[r2SCAN meta-GGA] (112̄0)-oriented YZnAsO surface [R3̄m], 7.8 Å slab: theoretical E_gap = 1.52 eV [experiment: bulk YZnAsO (P4/nmm): band gap = 1.9 eV (optical)]
[HSE12s] (1 0 0)-oriented TiTa₂NbC₄ surface [I4̄m2], 4.4 Å slab: theoretical E_gap = 0.00 eV
[HSE06 hybrid DFT] (112̄0)-oriented PbCd₂STe₂ surface [P3m1], 11.7 Å slab: theoretical E_gap = 2.22 eV
[HISS] (0001)-oriented MgCu₂Zn₄ surface [R3̄m], 12.4 Å slab: theoretical E_gap = 0.00 eV
[PBEsol+DMFT] NbGeTe₄ [Cmc2₁], nanosheet, 1 ML: theoretical E_gap = 0.00 eV
[r2SCAN+rVV10] A15 Ta₃Sn: theoretical E_gap = 0.00 eV [experiment: band gap = 0 eV (A15, a metal, no gap)]
[HSE06 hybrid DFT] (1 0 0)-oriented YNiSiN surface [P4/nmm], 9.0 Å slab: theoretical E_gap = 0.00 eV
[HISS+SOC] (0 0 1)-oriented TaNi surface [P4/nmm], 5.8 Å slab: theoretical E_gap = 0.00 eV
[HSE06 hybrid DFT] (1 1 0)-oriented ordered Ta₂W₂.₅Mo₀.₅ surface [P4/mmm], 9.0 Å slab: theoretical E_gap = 0.00 eV
[HSE06 hybrid DFT] K₂BF₆ [Cm]: theoretical E_gap = 0.00 eV
[DFT (PBEsol)] VW, film with its surfaces parallel to the (001) planes, film thickness ~9 Å, {110}-oriented with respect to the parent cubic axes, Ti in place of the outermost V: theoretical E_gap = 0.00 eV
[HSE12s] Pt2Cu, (0001) film, about 13 Å thick, with Au for the outermost Pt: theoretical E_gap = 0.00 eV
[HISS] La2YRhPd2Sn3, (010) film, about 13 Å thick ({10-10} on the underlying hexagonal axes): theoretical E_gap = 0.00 eV
[HSE06 hybrid DFT] (112̄0)-oriented BaSrRhGe surface [R3m], 4.3 Å slab: theoretical E_gap = 0.00 eV
[HISS] (1 1 0)-oriented SrReF₆ surface [Fm3̄m], 9.2 Å slab: theoretical E_gap = 3.04 eV
[r2SCAN meta-GGA] IrAu2Zn5 [I4/mmm], (100) surface, 6.0 Å film: theoretical E_gap = 0.00 eV
[vdW-DF3-opt2] RhPt₂Al₃, film with its surfaces parallel to the (110) planes, ~8 Å thick: theoretical E_gap = 0.00 eV
[HSEsol] Au₃Cu [R3̄m]: theoretical E_gap = 0.00 eV [experiment: Au3Cu (ordered L1_2, Pm-3m): band gap = 0 eV (metallic, no gap)]
[DFT (PBEsol)] (1 0 0)-oriented TaNb₂C₃ surface [P4/nmm], 7.9 Å slab: theoretical E_gap = 0.00 eV
[r2SCAN+SOC] (1 1 0)-oriented Cd₂OS surface [Cmc2₁], 3.5 Å slab: theoretical E_gap = 2.18 eV
[HISS] (0 1 0)-oriented BeHgS₂ surface [Pmn2₁], 7.6 Å slab: theoretical E_gap = 2.75 eV
[DFT-LDA] (1 0 0)-oriented SrSn₂Te₃ surface [Immm], 9.1 Å slab: theoretical E_gap = 1.04 eV
[HSE12s+SOC] (112̄0)-oriented SrPtZn surface [P6̄m2], 8.6 Å slab: theoretical E_gap = 0.00 eV
[HSE12] (1 0 0)-oriented ordered Na₀.₈Li₀.₂I surface [Immm], 8.9 Å slab: theoretical E_gap = 4.60 eV